DFT results

Formula, Space group, System, experiment, Theory, Remark, Result
Pt6GeSi2, P-62m, -2% [11-20] uniaxial strain, -, GGA-PBEsol, -, mean lateral strain ε_lat 0.972 %
InAl2P2As, P3m1, -, -, SevenNet-l3i5 (machine-learned potential), -, second-order elastic constant C44 27.27 GPa; ν (Hill average) 0.276; Vickers hardness (empirical model) 4.933 GPa; isotropic aggregate V_P 5.398 km s⁻¹; transverse acoustic velocity v_T in polycrystalline form 3.004 km s⁻¹; Debye temperature from elastic constants 348.4 K
AgVF4, C2/c, -, -, r2SCAN meta-GGA, -, net magnetic moment μ 0.33 μB/atom
Fe4SbP, P4mm, constrained to the Fe4AsP lattice, -, GGA-PBE, -, electronic DOS in a window of about ±0.4 eV centered on the Fermi energy 0.957 states/eV per atom; largest local magnetic moment (spin contribution) 2.119 μ_B
SnGeSi14, P-42m, +0.8% biaxial strain in the (001) plane, -, GGA-PBE, -, energy relative to the unstrained structure 1.234 meV per atom; half-trace of the in-plane stress tensor (compression negative) 1.182 GPa
CuIn3, I4/mmm, -, -, SevenNet-l3i5 (machine-learned potential), -, volume 22.7 A^3/atom
WTaC2, P4/mmm, -, -, revPBE, -, electronic DOS in a window of about ±0.2 eV centered on the Fermi energy 0.411 states/eV per atom; mean Fermi velocity ⟨v_F⟩ 8.126 10⁵ m/s
AlIn3, Pm-3m, -, -, GGA-PBE, doubtful, electronic DOS in a window of about ±0.2 eV centered on the Fermi energy 0.524 states/eV per atom; mean Fermi velocity ⟨v_F⟩ 11.67 10⁵ m/s
YSc2N3, I4/mmm, +2.4% (001) biaxial strain, -, LAK, -, energy relative to the unstrained structure 16.51 meV per atom; half-trace of the in-plane stress tensor (compression negative) 8.315 GPa
ZrPtS4, C2/m, -0.75% (100) biaxial strain, -, optB88-vdW, -, volume 20.8 A^3/atom
Cd3Hg2S2Te3, Cm, -3% (001) biaxial strain, -, DFT-LDA, -, volume 28.6 A^3/atom
Be3ZnO3Se, Pm, -, -, GGA-PBEsol, -, enthalpy of formation -1.84 eV per atom
GeSiO4, P21, +1.5% (001) biaxial strain, -, PET-MAD-S 1.6 (machine-learned potential), -, volume 14.9 A^3/atom
TaNbO5, P2/m, -, -, PBE0@PBE, -, theoretical energy band gap 4.46 eV
Sn3GeO8, Cmmm, -, -, PBE+D3(BJ), doubtful: it includes the strain energy of another functional's geometry, energy relative to the Immm ordering -4.454 meV per atom
Fe2SbTe, P-6m2, -, -, GGA-PBEsol, -, a 3.968 Å; lattice parameter c 4.936 Å; crystal density 8.907 g cm⁻³; ⟨d_NN⟩ 2.533 Å; smallest first-neighbour distance of antimony 2.603 Å; longest center-to-vertex distance in the Sb coordination polyhedron 2.603 Å
Fe9Co7, Pm-3m, -2.4% axial strain along [110] at fixed cross-section, -, GGA-PBE, -, "electronic DOS in a window of about ±0.4 eV centered on the Fermi energy 0.644 states/eV per atom; spin polarisation in the vicinity of the Fermi level -44.32 %; largest local magnetic moment (spin contribution) 2.739 μ_B; σ (uniaxial, tension positive) -8.986 GPa"
Li2TaNbO6, R3, "+2.4% (0001) biaxial strain, out-of-plane dimension fixed", -, AM05, -, theoretical minimum direct band gap 3.291 eV
SiGe, P3m1, -0.8% (0001) biaxial strain, "Si0.5Ge0.5 (diamond-type random alloy, Fd-3m): highest zone-centre phonon = 490 cm⁻¹ (film, 300 K, Raman scattering)", GFN1-xTB (tight binding), without LO-TO splitting, highest Γ-point phonon frequency 450 cm^-1
Ga2SeS, -, "free-standing 2D crystal, biaxial strain ε_∥ = +1%", -, RPBE, doubtful, E_vac − E_CBM 4.19 eV
Fe2GaO4, Imma, +1% (100) biaxial strain, -, GGA-PBEsol, doubtful, electronic DOS in a window of about ±0.4 eV centered on the Fermi energy 0.508 states/eV per atom; spin polarisation in the vicinity of the Fermi level 8.07 %
ScInN2, C2/m, -0.8% (001) biaxial strain, -, GGA-PBE, -, volume 12.2 A^3/atom
MoS2 (molybdenum disulfide), -, "free-standing 2D crystal, constrained to the MoSe2 lattice", -, MS2, -, E_vac − E_CBM 4.99 eV
AlB2-type ZrB2, P6/mmm, +3.6% uniaxial strain along [11-20], -, PET-OMat-S (machine-learned potential), -, "energy relative to the unstrained structure 18.50 meV per atom; σ (uniaxial, tension positive) 15.55 GPa"